DFT results

Formula, Symmetry, System, Functional, Remark, Result, measured
Ba2HfPbO6 (barium hafnium lead oxide), "P4/mmm, tetragonal", -, PW91, doubtful: it includes the strain energy of another functional's geometry, formation energy -2.60 eV per atom, -
InGa2As3 (indium gallium arsenide), "P3m1, trigonal", -0.8% equibiaxial strain in (10-10), vdW-DF-C09, -, cell volume per atom 24.9 Å³/atom, -
PtNiTe2 (platinum nickel telluride), "P-3m1, trigonal", uniaxial strain ∥ [1-100]: -1.5%, DFT (PBE), -, cell volume per atom 20.3 Å³/atom, -
2H-vanadium diselenide, "P63/mmc, hexagonal", fixed TaSe2 cell, PBE+D3(BJ), -, maximum local spin moment 0.958 μB, -
yttria, "R3m, rhombohedral", -, hybrid DFT (HSE06), -, "calculated direct gap E_g,dir 4.585 eV", "Y2O3 (cubic bixbyite, Ia-3): optical gap = 5.71 eV (powder, diffuse reflectance)"
In5N2Sb3, I-4m2, -, DFT (r2SCAN), -, density of electronic states g(E) within roughly 0.2 eV on either side of the Fermi level 0.333 states/eV per atom, -
Mg4HfTiO8 (magnesium hafnium titanium oxide), "P2221, orthorhombic", +2.4% equibiaxial strain in (001), hybrid DFT (HSE06), -, "calculated direct gap E_g,dir 5.359 eV", -
Ga3Al2As5 (gallium aluminum arsenide), "R3m, rhombohedral", -, PET-OMat-S (machine-learned potential), without LO-TO splitting, highest Γ-point phonon frequency 366 1/cm, -
wurtzite GaAs, P63mc, -, B3LYP, -, "calculated direct gap E_g,dir 1.660 eV", "GaAs (sphalerite, F-43m): band gap = 1.43 eV (at Γ)"
cerium hexaboride, "Pm-3m, cubic", -, DFT (PBE), -, magnetization M 0.10 μB/atom, -
monoclinic hafnia, -, -, DFT (PBE), -, "calculated direct gap E_g,dir 4.113 eV", "smallest direct gap = 5.61 eV (monoclinic, powder, 300 K, diffuse reflectance)"
RhCo3 intermetallic, "Pm-3m, cubic", -, PET-OMat-S (machine-learned potential), -, formation energy 0.05 eV per atom, -
ZrRuPdSi2 (zirconium ruthenium palladium silicide), "I-4m2, tetragonal", -, DFT (PBE), -, crystal density 7.500 g/cm3; average nearest-neighbour interatomic distance 2.491 Å; lattice parameter along the a axis 3.952 Å; cell parameter along the c axis 10.06 Å; average Pd-site bond length (4 nearest neighbors) 2.396 Å, -
orthorhombic LaScO3, Pnma, -, PET-MAD-S 1.6 (machine-learned potential), -, cell volume per atom 13.3 Å³/atom, volume = 13.31 Å³/atom (diffraction)
Al2B4N5Sb, Cm, -, rVV10, -, formation energy -0.70 eV per atom, -
magnesium germanium nitride, "P3m1, trigonal", +1% equibiaxial strain in (0001), DFT (PBE), -, cell volume per atom 12.5 Å³/atom, -